Ca5MgSSe5 (Cm) by DFT (PBEsol) → atomic volume 24 Å^3/atom
Hf₂Se₄I₃Br (P1) by r2SCAN+D3(BJ)-ATM → atomic volume 32 Å^3/atom
Fe₂CoPtNi₂ (P4mm) by DFT (r2SCAN) → atomic volume 12 Å^3/atom
ordered Mg₀.₇₅Hg₀.₂₅Te (P4̄3m), pressure: 6 GPa by DFT (r2SCAN) → atomic volume 30 Å^3/atom
Au3Ag2 (C2/m), +1.2% biaxial strain in the (001) plane by EAM (force field) → atomic volume 17 Å^3/atom
In₂TeS₄ (C2/m) by DFT (LDA) → atomic volume 24 Å^3/atom
Zn₂HgAsI₃ (Pm), under biaxial strain of +2.4% in the (010) plane by hybrid DFT (HSE06) → atomic volume 37 Å^3/atom
AgAlTe₂ (Pmn2₁), under biaxial strain of -1.6% in the (100) plane by DFT (LDA) → atomic volume 29 Å^3/atom [measured: unstrained AgAlTe2 (I-42d): volume = 29.31 Å³/atom (diffraction)]
Li₄BaP₂ (R3̄m) by DFT (PBEsol) → atomic volume 19 Å^3/atom
HgZn₄STe₄ (R3m) by HSEsol → atomic volume 27 Å^3/atom
TaB2 (R-3m) by DFT (LDA) → atomic volume 10 Å^3/atom [measured: TaB2 (P6/mmm): volume = 8.93 Å³/atom (diffraction)]
Mg₃MnSe₂Te₂ (R3m) by PET-OMat-S+D3(BJ) (machine-learned potential) (remark: not the ground state) → atomic volume 29 Å^3/atom